mTASK predicts that CaCu$_{2}$SiS$_{4}$ [I-42m, tetragonal] has a calculated direct band gap of 3.085 eV.

rVV10 predicts that ordered Hf$_{0.25}$Zr$_{0.75}$Br$_{2}$ [R3m, rhombohedral] (on the lattice of HfZr3Cl8) (remark: without LO-TO splitting) has a top zone-centre optical mode of 281 1/cm.

GGA-PBEsol gives chalcopyrite copper indium disulfide [I-42d, tetragonal] (remark: doubtful: the gap is so narrow that the bands may be crossed or inverted) a calculated E$_{g}$ of 0.02 eV. In the lab, it shows a band gap of 1.55 eV (chalcopyrite, single crystal, optical absorption).

vdW-DF3-opt1 gives CsMg4PAs2 [P4/mmm] (at 1.5 GPa) a lowest Γ-point phonon frequency excluding acoustic modes (imaginary reported as negative) of 57.12 1/cm.

HSE gives ilmenite-type ZnSiO3 [R-3] (-1.5% uniaxial strain along [1-100]) a c-axis length of 13.86 Å, a theoretical density of 5.268 g/cm3, a mean NN distance of 1.803 Å, a smallest first-neighbour distance of silicon of 1.758 Å, a largest Si–ligand distance in the first coordination shell of 1.811 Å and a mean lateral strain ε$_{lat}$ of 0.461 %. In experiments on unstrained ZnSiO3 (ilmenite, R-3), a = 4.746, c = 13.757 Å and the density is 5.253 g/cm³ (X-ray density, powder X-ray diffraction).

GGA-PBEsol predicts that AsNO [Cc, monoclinic] (on the lattice of PNO) (remark: without LO-TO splitting) has a top zone-centre optical mode of 961 1/cm.

HISS+SOC predicts that Zr2CB [Pmma] has a calculated E$_{g}$ of 0.00 eV.

r²SCAN gives ordered AlP$_{0.5}$As$_{0.25}$Sb$_{0.25}$ [R3m, rhombohedral] (+3% biaxial strain in the (0001) plane, other dimensions held) a mean NN distance of 2.454 Å, a smallest first-neighbour distance of antimony of 2.610 Å and a largest Sb–ligand distance in the first coordination shell of 2.686 Å.

HSE predicts that Sn$_{3}$CdSSe$_{3}$ [R3m, rhombohedral] (remark: doubtful: the cells may differ in a second way, such as a distortion that only some of them made, so their differences needn't come from the stated change) has a calculated E$_{g}$ of 0.35 eV.

GGA-PBEsol predicts that Ag$_{2}$GeSe$_{2}$Te [Cmc2$_{1}$, orthorhombic] has a cell volume per atom of 26.7 Å3/atom.

MS0 predicts that TaNi$_{6}$In [P4/mmm, tetragonal] has a calculated E$_{g}$ of 0.00 eV.

r2SCAN+D3(BJ) predicts that Mo3S5Se [P3m1] has an electron effective mass of 0.63 m_0.